First-principles data

1. AlGa₃As₄ [P3m1, trigonal]: HSE06@PBE calculated E_g 1.38 eV; vs experimental value: Ga0.75Al0.25As (alloy, F-43m): band gap = 1.81 eV (film, 300 K, direct, reflectivity)
2. D019 Fe3Sn [P63/mmc], +1% biaxial strain in the (0001) plane, other dimensions held: PBE average DOS within approximately ±0.2 eV of the Fermi level 0.616 states/eV per atom, spin polarisation in the vicinity of the Fermi level -4.61 %, largest atomic spin magnetic moment 2.384 μ_B, strain energy per atom 1.804 meV/atom, average in-plane stress (tensile positive) 2.264 GPa; vs experimental value: unstrained Fe3Sn (P63/mmc): ordered moment = 2.27 μB (single crystal, for Fe, 2 K, SQUID saturation magnetisation per Fe)
3. Al₂ScInN₄ [P3m1, trigonal]: PET-MAD-S 1.6 (machine-learned potential) (remark: without LO-TO splitting) highest phonon wavenumber at q = 0 (without LO–TO splitting) 825 1/cm
4. Fe₄Ca₇Ge₁₃ [P4/m, tetragonal]: PBE atomic volume 19.7 Å^3/atom
5. NaSrLaTeO6 [F-43m]: PBE (remark: doubtful) m_e* 2.45 m0
6. cubic aluminum monophosphide: GW (G₀W₀@LDA) calculated E_g 2.40 eV; vs experimental value: band gap = 2.45 eV (300 K, indirect absorption edge)
7. cubic dipotassium hexafluoromanganate, at the lattice parameters of Rb₂MnF₆: PBEsol (remark: doubtful) hole effective mass m_h* harmonically averaged over directions 8.424 m0
8. Ag2YTe2F [Cmmm]: MS2 average DOS within approximately ±0.2 eV of the Fermi level 0.216 states/eV per atom
9. WMoO6 [P4/nmm], +0.5% biaxial strain in the (110) plane: PBEsol atomic volume 14.1 Å^3/atom
10. Sc3InN4 [Pm-3m], -2.4% biaxial strain in the (001) plane: PBE (remark: doubtful: the gap is so narrow that the bands may be inverted) m_e* 0.31 m0
11. CrMnTe2 [Pmma], started as Pmc21: PBEsol average DOS within approximately ±0.2 eV of the Fermi level 0.659 states/eV per atom, spin polarisation in the vicinity of the Fermi level -9.10 %, largest atomic spin magnetic moment 3.532 μ_B, structural energy difference relative to the Pmma form 0.000 meV/atom
12. tetragonal caesium superoxide, under 6 GPa: r²SCAN atomic volume 19.5 Å^3/atom; vs experimental value: CsO2 (I4/mmm) at ambient pressure: volume = 24.55 Å³/atom (diffraction)
13. Sc2GeSiO7 [Cm], -0.8% biaxial strain in the (001) plane: PBE (remark: doubtful: it includes the strain energy of another functional's geometry) strain energy per atom 4.073 meV/atom
14. Sn₂Ga₃Ag₃ [Pmm2, orthorhombic]: PBE (remark: doubtful) average DOS within approximately ±0.2 eV of the Fermi level 0.395 states/eV per atom
15. InAgK₄H₈ [Cmmm, orthorhombic]: PET-OMAD-S (machine-learned potential) frequency of the lowest Γ-point optical mode (negative values denote imaginary frequencies) -608.0 1/cm
16. Pt2Ni2GeSi3 [Pm], +1.5% uniaxial strain along [010], other dimensions held: PBEsol average DOS within approximately ±0.2 eV of the Fermi level 0.245 states/eV per atom, strain energy per atom 2.347 meV/atom, uniaxial stress (tension positive) 3.572 GPa